Simulation summary

InO4Pa (I4_1/a) was studied in r2SCAN, where its density equals 8.84 g/cc and its cohesive energy of the solid equals 6.36 eV per atom.

F6Na2Ni (P321) was studied in r2SCAN+U, where its magnetic moment equals 0.0 Bohr magnetons per atom.

Within HSE06, Ag2HgSnSe4 (I-4) is found to have a calculated E_g of 0.5 eV.

Experiment gives SSb2Se2 (alloy, Pnma) a band gap of 1.25 eV (nanostructure, optical absorption). SSb2Se2 (Pnma) was studied in HSE06, where its calculated E_g equals 1.6 eV.

Within PBE, Au2MoO4 (I41/amd) is found to have a magnetic moment of 0.0 Bohr magnetons per atom.

As measured, CuFeO5P (Pnma) has a volume of 10.77 Å³/atom (diffraction). Within r2SCAN+rVV10, CuFeO5P (C2/c) is found to have a mean atomic volume of 11 Å³ per atom.

C3Li5NaO9 (P1) was studied in HSE06, where its mean atomic volume equals 10 Å³ per atom.

In the lab, Cs2GeCl6 (Fm-3m) shows a density of 3.45 g/cm³ ((NH4)2PtCl6 type, single crystal). vacancy-ordered double perovskite cesium hexachlorogermanate (Fm-3m) was studied in PBE, where its density equals 3.08 g/cc, its decomposition energy ΔE_d (compound minus competing phases) equals -21 meV/atom and its cohesive energy of the solid equals 2.98 eV per atom.

Within HSE06, CuLi5O3 (Immm) is found to have a calculated E_g (direct) of 4.04 eV.

Co2F6He (C2) was studied in r2SCAN+U, where its mean atomic volume equals 12 Å³ per atom.

Sb4Ta5 (I4/m) was studied in PBE, where its formation energy per atom equals -0.2 eV per atom.

ordered ScIn0.75Ga0.25 (I4/mmm) was studied in PBE, where its mean atomic volume equals 22 Å³ per atom.